DFT results

Q: What does SevenNet-0 (machine-learned potential) give for tin disulfide (I4/m, tetragonal) (uniaxial [001] strain of +1.5%)?
A: The volume is 28.1 Å³/atom.

Task: estimate the PET-OMAD-S (machine-learned potential) result for In4PSb3 (Cm, monoclinic).
Answer: volume 32.1 Å³/atom

Q: What does PBEsol give for W2TaZrN4 (R-3m, rhombohedral)?
A: The volume is 10.5 Å³/atom.

Task: estimate the PBE result for BiAlMg14 (P-6m2, hexagonal).
Answer: volume 22.9 Å³/atom

Task: estimate the PBEsol result for CuAu-ordered Ga2PAs (P-4m2, tetragonal).
Answer: volume 21.3 Å³/atom

Q: What does PBE+D3(BJ) give for In3P2Sb (I-4m2, tetragonal)?
A: The volume is 28.3 Å³/atom.

Task: estimate the PET-OMAD-S (machine-learned potential) result for Hf2Ba2Se3Te3 (P-6m2, hexagonal) (P = 2 GPa).
Answer: volume 28.8 Å³/atom

Task: estimate the SevenNet-l3i5 (machine-learned potential) result for Pb2ZrHfO6 (P4mm) (at 7.5 GPa).
Answer: volume 14.1 Å³/atom

Q: What does PBE+D3(BJ) give for ReNbS2Se2 (P-6m2, hexagonal) (+3% isotropic strain within the (0001) plane)?
A: The volume is 20.2 Å³/atom.

Q: What does LDA give for SnZrSe4 (P2/m, monoclinic)?
A: The volume is 24.3 Å³/atom.

Q: What does PET-OMAD-S (machine-learned potential) give for La-123 (La-123)?
A: The volume is 13.6 Å³/atom.

Task: estimate the MACE-MPA-0 (machine-learned potential) result for NaLaO2 (R-3m).
Answer: volume 16.6 Å³/atom

Task: estimate the vdW-DF-cx result for zinc-blende SnGe.
Answer: volume 29.6 Å³/atom

Task: estimate the GFN1-xTB (tight binding) result for MoSSe (P-6m2, hexagonal) (P = 3 GPa) (remark: doubtful: it relaxed to a cell whose proportions differ from the given one's by over 8%).
Answer: volume 18.0 Å³/atom

Q: What does PBE give for In3GaPSb3 (Pmm2) (+3.6% uniaxial strain along [001])?
A: The volume is 32.6 Å³/atom.

Q: What does r2SCAN+rVV10 give for SnMgSe2 (P4/mmm, tetragonal)?
A: The volume is 23.9 Å³/atom.

Q: What does MACE-MPA-0 (machine-learned potential) give for TaVO4 (Cmmm, orthorhombic)?
A: The volume is 11.5 Å³/atom.

In experiments on Ge (Fd-3m), the volume is 22.63 Å³/atom (298 K, diffraction).
Task: estimate the PBE result for α-germanium.
Answer: volume 23.9 Å³/atom

Task: estimate the PBE result for PbZrBa2O6 (P4/mmm, tetragonal).
Answer: volume 15.7 Å³/atom

Task: estimate the PBEsol result for Cu2AgPt (P4/mmm, tetragonal).
Answer: volume 13.5 Å³/atom

Q: What does PET-OMAD-S (machine-learned potential) give for MoTiSi4 (Amm2, orthorhombic) (uniaxial [100] strain of -0.8%)?
A: The volume is 13.8 Å³/atom.

Q: What does LDA give for InGaAsSb (Pmm2) (-1.5% biaxial strain in the (010) plane)?
A: The volume is 27.2 Å³/atom.

As measured, unstrained NiAl (Pm-3m) has a volume of 11.96 Å³/atom (diffraction).
Q: What does MEAM (force field) give for B2 nickel monoaluminide (Pm-3m, cubic) (-0.5% isotropic strain within the (001) plane)?
A: The volume is 11.9 Å³/atom.

When Rb2GeF6 (P-3m1) is measured, the volume is 15.61 Å³/atom (diffraction).
Task: estimate the PBE result for rubidium hexafluorogermanate (P-3m1, trigonal).
Answer: volume 16.9 Å³/atom

Measurements on unstrained AgCrS2 (R3m) find a volume of 18.11 Å³/atom (diffraction).
Q: What does PET-OMat-S (machine-learned potential) give for AgCrS2 (R3m) (-4.5% biaxial strain in the (0001) plane)?
A: The volume is 17.5 Å³/atom.

Task: estimate the PBEsol result for ScNbSn4 (I422).
Answer: volume 22.8 Å³/atom

Q: What does PET-OMat-S (machine-learned potential) give for AlGaN2 (P3m1, trigonal) (uniaxial [0001] strain of -1.5%)?
A: The volume is 11.1 Å³/atom.

In experiments on MgGeO3 (C2/c), the volume is 10.88 Å³/atom (293 K, diffraction).
Task: estimate the optB88-vdW result for post-perovskite magnesium metagermanate (Cmcm, orthorhombic).
Answer: volume 9.6 Å³/atom

Q: What does PBE give for La3Fe7Si2 (P63/mmc)?
A: The volume is 16.3 Å³/atom.

Task: estimate the MACE-MPA-0+D3(BJ) (machine-learned potential) result for Al2InScO6 (R3, rhombohedral).
Answer: volume 10.1 Å³/atom

Measurements on LiAg (Pm-3m) find a volume of 15.90 Å³/atom (diffraction).
Task: estimate the AM05 result for CsCl-type LiAg (Pm-3m).
Answer: volume 15.2 Å³/atom

Task: estimate the r2SCAN result for WSiC2 (Cm) (-1.6% biaxial strain in the (001) plane).
Answer: volume 11.4 Å³/atom